Simulation summary

At the MACE-MPA-0 (machine-learned potential) level, monoclinic PdPtAg10 (C2/m, No. 12) shows a cell volume per atom of 17 Å^3/atom.
At the PET-OMAD-S (machine-learned potential) level, orthorhombic germanium dioxide (Fddd, No. 70) shows a cell volume per atom of 10 Å^3/atom. In experiments on GeO2 (P42/mnm), the volume is 9.20 Å³/atom (diffraction).
At the r²SCAN+D3(BJ) level, trigonal ordered Hf0.5Ti0.5SeTe (P-3m1, No. 164) (+0.5% uniaxial strain along [11-20]) shows a cell volume per atom of 26 Å^3/atom.
At the PET-MAD-S 1.6+D3(BJ) (machine-learned potential) level, trigonal CdHg2Zn3Te6 (P3m1, No. 156) shows a cell volume per atom of 31 Å^3/atom.
According to r2SCAN meta-GGA, tetragonal LuAg2 (I4/mmm, No. 139) has a cell volume per atom of 20 Å^3/atom.
At the DFT-LDA level, BaMg2SeS2 (Immm) shows a cell volume per atom of 23 Å^3/atom.
According to HSE06 hybrid DFT, TlPbI3 (I4/mcm) has a cell volume per atom of 47 Å^3/atom. When TlPbI3 (Cmcm) is measured, the volume is 40.81 Å³/atom (diffraction).
According to HSE06 hybrid DFT, cubic ZnNi2Sb (Fm-3m, No. 225) has a cell volume per atom of 14 Å^3/atom.
According to DFT (PBEsol), epsilon-Cu3Sn (Pmmn) has a cell volume per atom of 14 Å^3/atom. In the lab, Cu3Sn (Pmmn) shows a volume of 14.05 Å³/atom (diffraction).
According to PET-OMat-S (machine-learned potential), Ag3Cd (Pm-3m) has a cell volume per atom of 19 Å^3/atom.
According to r²SCAN+D3(BJ), trigonal InGa5Sb6 (P3m1, No. 156) has a cell volume per atom of 29 Å^3/atom.
At the HISS level, monoclinic ordered Sn0.4375Ge0.375Si0.1875 (Pm, No. 6) shows a cell volume per atom of 27 Å^3/atom.
According to PET-OMAD-S (machine-learned potential), rhombohedral Hf2C (R-3m, No. 166) has a cell volume per atom of 16 Å^3/atom.
According to HSE06 hybrid DFT, monoclinic Au2Ag8InSb (C2/m, No. 12) (at 2.5 GPa) has a cell volume per atom of 18 Å^3/atom.
At the DFT (PBEsol) level, CsCl-type PdIn (+0.75% uniaxial strain along [111]) shows a cell volume per atom of 17 Å^3/atom.
At the r2SCAN meta-GGA level, hexagonal ordered Si0.5Sn0.5 (P-6m2, No. 187) (+1% biaxial strain in the (0001) plane) shows a cell volume per atom of 28 Å^3/atom.